- InAl2Sb3 in P3m1, +1% uniaxial strain along [0001], other dimensions held: PBE+D3 calculated smallest direct gap 0.483 eV
- CuInC$_2$O$_6$ in R-3: PBE (remark: doubtful: it includes the strain energy of another functional's geometry) formation energy -1.22 eV/atom
- half-Heusler niobium iron antimonide: r²SCAN Poisson's ratio (Hill average) 0.288, longitudinal speed of sound in a polycrystal 5.876 km/s, transverse speed of sound in a polycrystal 3.207 km/s, elastic Debye temperature 411.5 K; vs expt.: Debye temperature = 375 K (polycrystal, calorimetric, C/T vs T² fit below 11 K)
- NaLiGe$_2$Ta$_2$O$_{10}$ in C2: PBEsol shortest distance from Ta to its first shell of neighbours 1.947 Å, longest distance from Ta to its first shell of neighbours 2.015 Å
- scandium arsenate in I-4: r²SCAN mean electron effective mass 0.85 m_e
- ZrAlB$_4$ in Pmmm, -1% biaxial strain in the (001) plane: PBE (remark: without LO-TO splitting) highest zone-center phonon frequency 935 cm-1
- ScGa$_2$AlO$_6$ in Cm: PBE volume 11.3 Å³/atom
- Ge$_2$BiSb$_3$Te$_8$ in Cm, at 1 GPa: r²SCAN longest distance from Sb to its first shell of neighbours 3.261 Å, change in volume -2.996 %
- bismuth niobate in Cmmm: HSEsol calculated smallest direct gap 2.197 eV; vs expt.: BiNbO4 (P-1): band gap = 3.36 eV (powder, diffuse reflectance)
- NbMo in Cmmm, at 4 GPa: PBEsol volume 16.1 Å³/atom
- MgAl$_3$ in Cmmm: PBEsol elastic Debye temperature 476.2 K
- GaAl$_4$P$_4$As in R3m, at 6 GPa: PET-OMat-S (machine-learned potential) volume 20.0 Å³/atom
- chalcopyrite lithium gallium telluride: r²SCAN hole mass (harmonic mean over directions) 0.357 m_e
- Cd$_2$HgZnS$_4$ in P3m1, -3% uniaxial strain along [11-20]: GW (G0W0 from PBE) calculated band gap 1.16 eV
- AuCu$_9$In$_2$ in Cmmm, at 6 GPa: SevenNet-l3i5 (machine-learned potential) volume 13.5 Å³/atom
- L12 MnNi3 in Pm-3m, +1% uniaxial strain along [111]: PBE net magnetic moment 1.21 μB/atom; vs expt.: unstrained MnNi3 (Cu3Au type, Pm-3m): saturation moment per atom = 1.1 μB (0 K, ordered state)
- ordered ZnSe$_{0.25}$Te$_{0.75}$ in I-42m: Stillinger-Weber (force field) volume 26.9 Å³/atom
- MnFeCoNi in Pmm2, +1.6% uniaxial strain along [100], other dimensions held: PBEsol net magnetic moment 0.00 μB/atom; vs expt.: unstrained MnFeCoNi (fcc, Fm-3m): saturation moment per atom = 0.19 μB (as-cast, not at 0 K)
- silica in P3$_1$21: PBE lowest optical phonon at the zone centre (negative if imaginary) 129.1 cm⁻¹
- Cu$_6$SeS$_5$ in Cm: PBEsol formation energy -0.22 eV/atom
- beta-silicon nitride, +1.5% shear strain between [11-20] and [1-100]: PBE+D3 hole mass (harmonic mean over directions) 1.003 m_e, energy relative to the unstrained cell 0.793 meV/atom, shear stress 1.570 GPa
- Ta$_2$Nb$_2$VN$_5$ in C2/m, at 9 GPa: LAK density of states within about 0.2 eV of the Fermi level 0.422 states/eV per atom
- ScAl7N8 in Cm, +1.5% shear strain between [100] and [001]: PBEsol mean distance to the nearest neighbour 1.898 Å, shortest distance from Sc to its first shell of neighbours 2.036 Å, longest distance from Sc to its first shell of neighbours 2.065 Å
- TaCoNiSi$_2$ in I-4m2: PW91 (remark: doubtful: it includes the strain energy of another functional's geometry) formation energy -0.45 eV/atom